First-principles data

1. B4 ZnO: LDA lattice constant a 3.198 Å, c 5.167 Å, mass density 5.907 g/cm³, average nearest-neighbor distance 1.950 Å; vs expt.: a = 3.24, c = 5.2 Å (wurtzite), density 5.6 g/cm³ (pigment)
2. Mg2SiSe6S, nanosheet: PBE lattice constant a 6.757 Å, average nearest-neighbor distance 2.410 Å, thickness between the outermost atoms 3.593 Å, minimum first-shell coordination distance d_min of Si 2.187 Å, longest Si bond length in the first coordination shell 2.294 Å
3. trigonal ordered K0.5Li0.5Te0.25Se0.75 (space group P3m1), pressure: 0.5 GPa: PBE lattice constant a 4.853 Å, c 11.38 Å, mass density 3.268 g/cm³, average nearest-neighbor distance 2.837 Å, average distance from the K site to its 6 nearest neighbors 3.205 Å
4. orthorhombic TaVCN (space group Pmm2), pressure: 4 GPa: PBE lattice constant a 2.776 Å, unit-cell edge length b 2.902 Å, c 4.984 Å, mass density 10.67 g/cm³, average nearest-neighbor distance 2.159 Å, average distance from the Ta site to its 6 nearest neighbors 2.193 Å
5. orthorhombic Ni2AuIn3 (space group Cccm), pressure: 2.5 GPa: PBEsol lattice constant a 5.252 Å, unit-cell edge length b 9.368 Å, c 8.864 Å, mass density 10.03 g/cm³, average nearest-neighbor distance 2.636 Å, minimum first-shell coordination distance d_min of Au 2.626 Å
6. CaFCl (space group P4/nmm), +1.5% biaxial strain in the (001) plane: LDA lattice constant a 3.837 Å, c 6.514 Å, mass density 3.274 g/cm³, average nearest-neighbor distance 2.506 Å, minimum first-shell coordination distance d_min of F 2.306 Å, longest F bond length in the first coordination shell 2.306 Å; vs expt.: unstrained CaFCl (P4/nmm): a = 3.894, c = 6.818 Å (diffraction)
7. monoclinic ordered CdBiS2I0.5Br0.5 (space group Cm), +1.2% (001) biaxial strain: r²SCAN lattice constant a 13.42 Å, unit-cell edge length b 4.120 Å, c 9.711 Å, mass density 6.058 g/cm³, average nearest-neighbor distance 2.657 Å, minimum first-shell coordination distance d_min of Cd 2.591 Å
8. rhombohedral GeIn2Te4 (space group R3m): r2SCAN+rVV10 lattice constant a 4.208 Å, c 40.97 Å, mass density 6.444 g/cm³, average nearest-neighbor distance 2.894 Å
9. hexagonal WMo2C3 (space group P-6m2), -1% uniaxial deformation along [1-100]: r²SCAN lattice constant a 2.896 Å, c 8.495 Å, mass density 11.01 g/cm³, average nearest-neighbor distance 2.189 Å, minimum first-shell coordination distance d_min of C 2.188 Å, longest C bond length in the first coordination shell 2.199 Å
10. monoclinic ordered BiSbS0.5Te2.5 (space group Pm), +4.5% uniaxial deformation along [100]: PBE+D3(BJ) lattice constant a 7.720 Å, unit-cell edge length b 4.221 Å, c 10.11 Å, mass density 6.987 g/cm³, average nearest-neighbor distance 2.957 Å, minimum first-shell coordination distance d_min of Bi 2.776 Å
11. hexagonal ordered W0.5Mo0.5S2 (space group P-6m2), +0.75% (0001) biaxial strain: PBE+D3(BJ) lattice constant a 3.175 Å, c 12.09 Å, mass density 6.420 g/cm³, average nearest-neighbor distance 2.409 Å, minimum first-shell coordination distance d_min of W 2.412 Å, longest W bond length in the first coordination shell 2.412 Å
12. orthorhombic AuAg2CuIn12 (space group Pmm2): r²SCAN lattice constant a 4.682 Å, unit-cell edge length b 5.973 Å, c 14.00 Å, mass density 7.863 g/cm³, average nearest-neighbor distance 2.788 Å, minimum first-shell coordination distance d_min of In 2.659 Å
13. trigonal Al6N5P (space group P3m1), +1% (0001) biaxial strain: PBEsol lattice constant a 3.236 Å, c 15.75 Å, mass density 3.056 g/cm³, average nearest-neighbor distance 1.934 Å, minimum first-shell coordination distance d_min of Al 1.904 Å, longest Al bond length in the first coordination shell 1.943 Å
14. rhombohedral Hf2Zr2CN3 (space group R-3m): r²SCAN lattice constant a 3.240 Å, c 31.75 Å, mass density 10.24 g/cm³, average nearest-neighbor distance 2.283 Å
15. Li2GaAlO4 (space group C2/m): PBE lattice constant a 9.783 Å, unit-cell edge length b 2.880 Å, c 5.006 Å, mass density 4.170 g/cm³, average nearest-neighbor distance 1.989 Å, β (conventional cell) 99.66 °
16. SiC (space group P3m1): PBEsol lattice constant a 3.086 Å, c 12.62 Å, mass density 3.199 g/cm³, average nearest-neighbor distance 1.889 Å; vs expt.: SiC (mixed 4H and 6H, P63mc): density 3.21 g/cm³ (ceramic, sintered with 1.5 wt% C added, about 0.6 wt% O in powder)
17. orthorhombic ordered Hf0.5Ti0.5Si (space group Pmc21), +1.2% uniaxial deformation along [100]: PBEsol lattice constant a 3.741 Å, unit-cell edge length b 5.099 Å, c 6.646 Å, mass density 7.401 g/cm³, average nearest-neighbor distance 2.530 Å, minimum first-shell coordination distance d_min of Hf 2.613 Å
18. rhombohedral Mn2CoNiAs2 (space group R3m), pressure: 6 GPa: PBEsol lattice constant a 3.835 Å, c 18.86 Å, mass density 7.824 g/cm³, average nearest-neighbor distance 2.341 Å, average distance from the As site to its 4 nearest neighbors 2.352 Å
19. trigonal GeTiO4 (space group P312), -0.5% (0001) biaxial strain: r²SCAN lattice constant a 5.546 Å, c 9.431 Å, mass density 2.439 g/cm³, average nearest-neighbor distance 1.752 Å, minimum first-shell coordination distance d_min of Ge 1.721 Å, longest Ge bond length in the first coordination shell 1.740 Å
20. tetragonal MgSnSeTe (space group P4/mmm), -0.75% uniaxial deformation along [110]: PBE lattice constant a 4.214 Å, c 6.112 Å, mass density 5.350 g/cm³, average nearest-neighbor distance 2.966 Å, minimum first-shell coordination distance d_min of Mg 2.966 Å, longest Mg bond length in the first coordination shell 3.056 Å
21. rhombohedral B4NPSb2 (space group R3m), pressure: 1 GPa: r²SCAN lattice constant a 3.389 Å, c 32.69 Å, mass density 5.083 g/cm³, average nearest-neighbor distance 1.925 Å, first-shell ⟨d⟩ at the B site 2.053 Å
22. L10 PtPd (space group P4/mmm), -0.5% biaxial strain in the (001) plane: PBEsol lattice constant a 2.738 Å, c 3.927 Å, mass density 17.01 g/cm³, average nearest-neighbor distance 2.738 Å, minimum first-shell coordination distance d_min of Pt 2.738 Å, longest Pt bond length in the first coordination shell 2.757 Å
23. monoclinic TaSiC2 (space group Pm), +2% (001) biaxial strain: LDA lattice constant a 5.768 Å, unit-cell edge length b 3.246 Å, c 12.93 Å, mass density 7.994 g/cm³, average nearest-neighbor distance 1.931 Å, minimum first-shell coordination distance d_min of Si 1.859 Å
24. orthorhombic YSc2In2N5 (space group Immm), +0.8% (001) biaxial strain: PBE lattice constant a 3.328 Å, unit-cell edge length b 4.745 Å, c 16.40 Å, mass density 6.136 g/cm³, average nearest-neighbor distance 2.300 Å, minimum first-shell coordination distance d_min of N 2.241 Å